Calculated properties

Zr2HfO6 (P-3m1), under an applied pressure of 5 GPa; GGA-PBE; effective mass of electrons 0.89 m_e
K3V2F9 (P-62c); r2SCAN meta-GGA; magnetic moment 0.29 Bohr magnetons per atom
Ag2ZnSiSe4 (I-4); PET-OMat-S (machine-learned potential); E_f -0.39 eV per atom
LiAlC (P6_3/mmc); GGA-PBE; directionally averaged hole effective mass (harmonic mean) 0.607 m_e; Voigt–Reuss–Hill shear modulus 48.28 GPa; E_Hill 118.5 GPa; stiffness matrix element C11 262.9 GPa; stiffness matrix element C12 145.5 GPa
AsPN2Cl4 (Cm); PBE+D3(BJ) (remark: doubtful); effective mass of electrons 3.14 m_e
Zn3SeTe2 (I-4m2); GGA-PBE; effective mass of electrons 0.08 m_e
TlTaO4 (Cmc2_1); GGA-PBEsol (remark: doubtful: it includes the strain energy of another functional's geometry); E_f -1.98 eV per atom
In4PAsSb2 (I-4), +1.5% biaxial strain in the (001) plane; DFT-LDA; cell volume per atom 30.0 Å³/atom
SnSi4Ge5 (I-4); AM05; E_f 0.03 eV per atom
Zn3S2Se (P3m1), +2% biaxial strain parallel to (0001), zero out-of-plane strain; Stillinger-Weber (force field); strain-induced change in total energy 9.461 meV/atom; mean in-plane stress σ_∥ (positive = tensile) 3.543 GPa
FeSb2 (iron diantimonide) (Fmmm); GGA-PBE (remark: not the ground state); calculated band gap 0.00 eV [experiment: FeSb2 (marcasite, Pnnm): band gap 0.03 eV (single crystal, electrical resistivity)]
PdWS2Se2 (P2/m); PET-OMat-S (machine-learned potential) (remark: doubtful: it includes the strain energy of another functional's geometry); E_f -0.24 eV per atom